Crystal, Space group, Case, Theory, Remark, Result, measured
AsNbO4, Pc, "neutral oxygen vacancy (VO) (site 2 of 4), 24-atom cell", DD-r²SCANH, -, calculated widest gap near the Fermi level 1.841 eV; calculated gap between filled and empty levels 1.836 eV, -
Fr4ZnP2, R-3m, "selenium incorporated on the phosphorus sublattice (SeP), 1 in 8", r²SCAN+D4, -, calculated widest gap near the Fermi level 0.451 eV; calculated gap between filled and empty levels 0.000 eV, -
BeZnSe2, Pmc21, -, DD-r²SCANH, -, calculated widest gap near the Fermi level 3.942 eV; calculated gap between filled and empty levels 3.942 eV, -
galena (lead sulfide), -, -, LDA, -, calculated widest gap near the Fermi level 0.260 eV; calculated gap between filled and empty levels 0.260 eV, band gap = 0.4 eV (298 K)
InWO4F, C2/m, "sulfur incorporated on the oxygen sublattice (SO) (site 1 of 3), 1 in 16", N12-SX, -, calculated widest gap near the Fermi level 4.469 eV; calculated gap between filled and empty levels 4.469 eV, -
MgNiO2, Pmmm, -, revPBE0, -, calculated widest gap near the Fermi level 5.543 eV; calculated gap between filled and empty levels 5.543 eV; largest spin moment on one atom 1.702 μB, -
α-UO3, P-3m1, -, revM11, -, calculated widest gap near the Fermi level 8.503 eV; calculated gap between filled and empty levels 8.503 eV, "UO3 (P-3m1): band gap = 2.26 eV (film, UV-vis spectroscopy)"
A-type yttrium oxide, P-3m1, "nitrogen incorporated on the oxygen sublattice (NO) (6-fold site), 1 in 18", HISS, doubtful, calculated widest gap near the Fermi level 3.075 eV, "undoped Y2O3 (cubic, Ia-3): band gap = 5.6 eV"
MgTl2ZnF6, Fm-3m, "gallium incorporated on the zinc sublattice (GaZn), 1 in 4", HSE06, -, calculated widest gap near the Fermi level 4.877 eV; calculated gap between filled and empty levels 0.000 eV, -
In3AlP3As, Pmm2, -, rev-vdW-DF2, -, calculated widest gap near the Fermi level 0.650 eV; calculated gap between filled and empty levels 0.650 eV, -
TiGaF5, C2/c, -, HSEsol, -, calculated widest gap near the Fermi level 2.899 eV; calculated gap between filled and empty levels 2.899 eV, -
RhBiSe, P213, "Ru substituting for Rh, 1 in 8", HSE06, -, calculated widest gap near the Fermi level 0.668 eV; calculated gap between filled and empty levels 0.000 eV, -
Cd7ZnSeTe7, Cm, "antimony incorporated on the tellurium sublattice (SbTe) (site 3 of 7), 1 in 21", HSE06, doubtful, calculated widest gap near the Fermi level 0.903 eV; net spin moment of the cell 0.000 μB; largest spin moment on one atom 0.000 μB, -
BaSr3Ti4O12, P4/mmm, -, r²SCAN50+SOC, -, calculated widest gap near the Fermi level 6.749 eV; calculated gap between filled and empty levels 6.749 eV, "Ba0.25Sr0.75TiO3 (alloy, Pm-3m): band gap = 3.4 eV (film, UV-vis spectrophotometry)"
LiYW2O8, P2/c, "Hg substituting for Li, 1 in 4", DSH, -, calculated widest gap near the Fermi level 4.061 eV; calculated gap between filled and empty levels 1.504 eV; net spin moment of the cell 1 μB; largest spin moment on one atom 0.228 μB, -
NaAgF4, I4/mcm, "neutral O interstitial, 24-atom cell", mBJ, -, calculated widest gap near the Fermi level 4.039 eV; calculated gap between filled and empty levels 2.303 eV, -